DFT results

Within DFT (r2SCAN), CdZn3O4 (space group P-4m2) (remark: doubtful: two programs disagree under PBEsol) is found to have a lattice thermal conductivity along the c axis at 300 K of 8.613 W/(m K).

As measured, TiO2 (I41/amd) has a thermal conductivity of 4.3 W/(m K) (film, 345 nm, along c, 295 K, time-domain thermoreflectance). Within DFT (PBEsol), anatase titanium dioxide (space group I41/amd, tetragonal) (remark: doubtful: two programs disagree under PBEsol) is found to have a lattice thermal conductivity along the c axis at 300 K of 5.418 W/(m K).

SnZrO4 (space group I-4m2, tetragonal) ((001) biaxial strain, ε = +2.4%) was studied in DFT (PBEsol) (remark: doubtful: two programs disagree under PBEsol), where its lattice thermal conductivity along the c axis at 300 K equals 10.93 W/(m K).

Measurements on BN (hexagonal, P63/mmc) at ambient pressure find a thermal conductivity of 3 W/(m K) (along c, approximate value). Within r2SCAN+rVV10, h-boron nitride (space group P63/mmc, hexagonal) (at p = 4 GPa) (remark: doubtful) is found to have a lattice thermal conductivity along the c axis at 300 K of 21.63 W/(m K).

SnGeSi3 (space group R3m, rhombohedral) was studied in DFT (PBEsol) (remark: doubtful), where its lattice thermal conductivity along the c axis at 300 K equals 16.21 W/(m K).

HgZn7S6Te2 (space group P3m1) (+3% biaxial strain in the (0001) plane) was studied in DFT (PBEsol) (remark: doubtful), where its lattice thermal conductivity along the c axis at 300 K equals 1.990 W/(m K).

Ga2InPSb2 (space group P3m1, trigonal) was studied in DFT (PBEsol) (remark: doubtful; metallic, and in good metals electrons carry most of the heat; the lattice part leaves out scattering by electrons, so may be too high), where its lattice thermal conductivity along the c axis at 300 K equals 4.651 W/(m K).

Hg4STe3 (space group R3m, rhombohedral) was studied in DFT (PBEsol) (remark: doubtful; metallic, and in good metals electrons carry most of the heat; the lattice part leaves out scattering by electrons, so may be too high), where its lattice thermal conductivity along the c axis at 300 K equals 0.488 W/(m K).

Within DFT (PBEsol), LiBaBi (space group P-6m2) (remark: doubtful) is found to have a lattice thermal conductivity along the c axis at 300 K of 2.336 W/(m K).

Within r2SCAN+rVV10, AlSiSe (space group R-3m) (remark: doubtful) is found to have a lattice thermal conductivity along the c axis at 300 K of 2.311 W/(m K).

Within DFT (PBEsol), InAl5P6 (space group P3m1) (remark: doubtful) is found to have a lattice thermal conductivity along the c axis at 300 K of 13.27 W/(m K).

Cd2RbCsAs2 (space group P4mm, tetragonal) was studied in DFT (r2SCAN) (remark: doubtful: two programs disagree under PBEsol), where its lattice thermal conductivity along the c axis at 300 K equals 0.574 W/(m K).

Al2CO (space group I-42d) (+2% uniaxial strain along [100]) was studied in DFT (r2SCAN) (remark: doubtful: two programs disagree under PBEsol), where its lattice thermal conductivity along the c axis at 300 K equals 42.28 W/(m K).

In the lab, SnS2 (P-3m1) shows a thermal conductivity of 3.45 W/(m K) (nanostructure, 16 nm, in the basal plane, 295 K, microfabricated thermoelectric measurement platform). Within rev-vdW-DF2, 2H-SnS2 (space group P-3m1) (at 4.5 GPa) (remark: doubtful: two programs disagree under rev-vdW-DF2) is found to have a lattice thermal conductivity along the c axis at 300 K of 4.516 W/(m K).

MgBa2S2I2 (space group I4/mmm, tetragonal) was studied in DFT (PBEsol) (remark: doubtful: two programs disagree under PBEsol), where its lattice thermal conductivity along the c axis at 300 K equals 0.615 W/(m K).

Zn8S6SeTe (space group R3m, rhombohedral) was studied in DFT (r2SCAN) (remark: doubtful), where its lattice thermal conductivity along the c axis at 300 K equals 8.656 W/(m K).

Within DFT (PBEsol), Zn2HgCdTe4 (space group P3m1, trigonal) (remark: doubtful) is found to have a lattice thermal conductivity along the c axis at 300 K of 1.321 W/(m K).

Within DFT (r2SCAN), Bi2Al3AgTe2 (space group P-4m2, tetragonal) (remark: doubtful: two programs disagree under PBEsol) is found to have a lattice thermal conductivity along the c axis at 300 K of 2.049 W/(m K).

Al3P2As (space group I-4m2, tetragonal) ((110) biaxial strain, ε = -0.5%) was studied in DFT (PBEsol) (remark: doubtful), where its lattice thermal conductivity along the c axis at 300 K equals 30.41 W/(m K).

Within DFT (PBEsol), Cu2AlGaO4 (space group P-3m1) (1 + 1 superlattice) (remark: doubtful: two programs disagree under PBEsol) is found to have a lattice thermal conductivity along the c axis at 300 K of 46.27 W/(m K).

Ga5P3Sb2 (space group R3m) was studied in DFT (PBEsol) (remark: doubtful), where its lattice thermal conductivity along the c axis at 300 K equals 10.81 W/(m K).

BeCd3S4 (space group I-42m) was studied in DFT (r2SCAN) (remark: doubtful), where its lattice thermal conductivity along the c axis at 300 K equals 6.226 W/(m K).

Experimentally, unstrained WS2 (P63/mmc) has a thermal conductivity of 1.7 W/(m K) (along c, 295 K). Within rev-vdW-DF2, 2H-tungsten disulfide (space group P63/mmc, hexagonal) (uniaxial strain ∥ [11-20]: +2.25%) (remark: doubtful: two programs disagree under rev-vdW-DF2) is found to have a lattice thermal conductivity along the c axis at 300 K of 3.036 W/(m K).

Within r2SCAN+D3(BJ), AlTe (space group R-3m) (started as R-3m) (remark: doubtful: two programs disagree under rev-vdW-DF2) is found to have a lattice thermal conductivity along the c axis at 300 K of 1.438 W/(m K).